Calculated properties

| Compound | Space group | System | experimental value | Functional | Remark | Result |
|---|---|---|---|---|---|---|
| PdSi2P3 | Imm2 | As substituting for P (next to 2 Pd and 2 Si), 1 in 15 | - | rMS-RPBEl | doubtful: it includes the strain energy of another functional's geometry | substitution energy 0.2 eV |
| intermetallic VPd2Ag | P4/mmm | copper-for-palladium substitution (Cu_Pd), 1-in-16 replacement | - | MS-B86bl | doubtful: it includes the strain energy of another functional's geometry | substitution energy 0.6 eV |
| NaMgSb (sodium magnesium antimonide) | P4/nmm | - | volume 27.57 Å³/atom (diffraction) | LDA | - | volume 26 Å³ per atom |
| Zr2Pt2GaBi | I-42d | - | - | HSE06 | - | formation energy -1.1 eV per atom |
| Au3Ga2Al | Pmmn | - | - | MACE-MPA-0 (machine-learned potential) | - | shear modulus (Hill average) 12.74 GPa; Young's modulus (Hill average) 36.14 GPa; Poisson's ratio (Hill average) 0.419; longitudinal speed of sound in a polycrystal 2.776 km/s; transverse speed of sound in a polycrystal 1.038 km/s; elastic Debye temperature 134.5 K |
| TaSnSSe3 | - | sheet | - | PBEsol | - | density of states within about 0.4 eV of the Fermi level 0.334 states/eV per atom |
| V3B2 (vanadium boride) | P4/mbm | nickel-for-vanadium substitution (Ni_V) (12-fold site), Ni doping level: 16.7% | - | PBEsol | - | density of states within about 0.4 eV of the Fermi level 0.605 states/eV per atom |
| intermetallic MnIr2Ni6 (001) surface | P-1 | 10.8 Å thick | - | LDA | not the ground state | magnetic moment 0.5 μB per atom |
| MnCO3 (manganese carbonate) | P2/c | boron-for-carbon substitution (B_C), 1-in-6 replacement | - | PBEsol | not the ground state | net spin moment of the cell 29 μB; largest spin moment on one atom 4.248 μB |
| Hf6C | P-31m | Si substituting for C, 1 in 4 | - | r²SCAN | - | lattice constant a 5.625 Å; lattice constant c 5.296 Å; mean distance from the doped site to its 6 nearest neighbours 2.494 Å; change in volume per atom 2.896 % |
| YScN2 (yttrium scandium nitride) | C2/m | - | - | PBEsol | - | volume 13 Å³ per atom |
| intermetallic Ru2IrCo4 (11-20) surface | R3m | 3.9 Å thick | - | r²SCAN | - | magnetic moment 1.4 μB per atom |